PET-OMat-S (machine-learned potential) gives Ba2PbP2 (space group Cmc21) a volume of 33.1 Å³ per atom. r2SCAN meta-GGA predicts that orthorhombic HfO2 (space group Pbca) has a calculated bandgap energy of 4.56 eV. Experimentally, HfO2 (amorphous) has a band gap of 5.7 eV (electron energy loss spectroscopy). optB88-vdW predicts that rhombohedral Zn2Ga2C3 (space group R3m) has an electronic density of states near the Fermi level (within about 0.2 eV) of 0.501 states/eV per atom. TASK predicts that wurtzite-stannite Cu2MnGeS4 has a harmonic average of the effective mass of holes over crystal directions of 0.565 m_0 and a maximum local spin moment of 4.381 Bohr magnetons. Measurements on it find an ordered moment of 4.3 μB (for Mn, neutron diffraction). GW (G0W0 from PBE) predicts that cubic ordered Sn0.5Si0.5O2 (space group F-43m) has a calculated bandgap energy of 5.89 eV. DFT (PBE) gives Si2GeC (space group Cm) (+2% uniaxial strain along [010], other dimensions held) a calculated bandgap energy of 0.00 eV. DFT (PBE) gives tetragonal Ti2MoN3 (space group I4/mmm) a volume of 9.8 Å³ per atom. DFT-LDA predicts that trigonal SnSSe (space group P-3m1) has a volume of 22.5 Å³ per atom.